Computed values

With GGA-PBEsol, we obtain for Au2MnSiS3Te (Cm) a mean distance from the Mn site to its 6 nearest neighbours of 2.683 Å. With WC, we obtain for Co2Fe2PtNi3 (I4mm) (remark: doubtful: it includes the strain energy of another functional's geometry) a formation energy of -0.06 eV per atom. With DFT-LDA, we obtain for Ba2Zn2PAsO (Cm) (remark: doubtful) a hole mass (harmonic mean over directions) of 0.380 m_e. Calculations on Ti7GaN2 (Fm-3m) with HSE yield a calculated band gap of 0.00 eV. Calculations on C5H10N2O7P2 (P-1) (at 2 GPa) with HSE06+D3 yield a volume of 8.3 Å³ per atom. When C5H10N2O7P2 (P-1) at ambient pressure is measured, the volume is 9.14 Å³/atom (298 K, diffraction). Calculations on NbWFe2Co8 (P-4m2) with CHGNet 0.3.0 (machine-learned potential) yield a volume of 11.9 Å³ per atom. With PET-OMat-S (machine-learned potential), we obtain for Cs2CeI6 (Fm-3m) a shear modulus (Hill average) of 3.65 GPa, a Young's modulus (Hill average) of 9.22 GPa, an elastic constant C11 of 9.97 GPa, an elastic constant C12 of 4.70 GPa, an elastic constant C44 of 4.55 GPa and a Poisson's ratio (Hill average) of 0.262. With MACE-MPA-0 (machine-learned potential), we obtain for ZrHfSiGe (Pmmm) a shear modulus (Hill average) of 40.16 GPa, a Young's modulus (Hill average) of 109.7 GPa, a Poisson's ratio (Hill average) of 0.366, a longitudinal speed of sound in a polycrystal of 4.809 km/s, a transverse speed of sound in a polycrystal of 2.209 km/s and an elastic Debye temperature of 279.3 K. With GGA-PBEsol, we obtain for Co3Pt (I4/mmm) (-1.5% uniaxial strain along [001]) a density of states within about 0.2 eV of the Fermi level of 1.131 states/eV per atom, a spin polarisation near the Fermi level of -68.30 %, a largest spin moment on one atom of 1.744 μB, a magnetocrystalline anisotropy (positive for an easy axis) of -0.034 meV/atom, a magnetocrystalline anisotropy per volume (positive for an easy axis) of -0.465 MJ/m³ and an orbital moment of the most magnetic element of 0.066 μB. Experiment gives unstrained Co3Pt (phase not stated) a magnetic anisotropy constant of 2 MJ/m³ (chemically ordered). Calculations on C12H16Cl2AgN4O8 (P-1) with rVV10 yield a bulk modulus of 19 GPa. With r²SCAN, we obtain for MnCo4In5 (P4/mmm) a density of states within about 0.2 eV of the Fermi level of 0.571 states/eV per atom, a spin polarisation near the Fermi level of -28.20 % and a largest spin moment on one atom of 3.386 μB. With r2SCAN+rVV10, we obtain for Sn2As2Te5 (P-3m1) a calculated smallest direct gap of 0.201 eV. With HSE, we obtain for Zn2SnAs3 (Cc) a calculated band gap of 0.00 eV. Calculations on MnRh5Cu2 (I4/mmm) (-0.8% biaxial strain in the (100) plane) with GGA-PBEsol yield a volume of 12.7 Å³ per atom. With GGA-PBEsol, we obtain for Cd6S2Se3Te (Cm) (-0.8% biaxial strain in the (001) plane) an energy relative to the unstrained cell of 0.701 meV/atom and a mean in-plane stress, positive in tension of -0.479 GPa. With GGA-PBEsol, we obtain for CoPtPdNi5 (P4/mmm) (+1% uniaxial strain along [110], other dimensions held) a mean distance to the nearest neighbour of 2.475 Å, a shortest distance from Ni to its first shell of neighbours of 2.435 Å and a longest distance from Ni to its first shell of neighbours of 2.620 Å.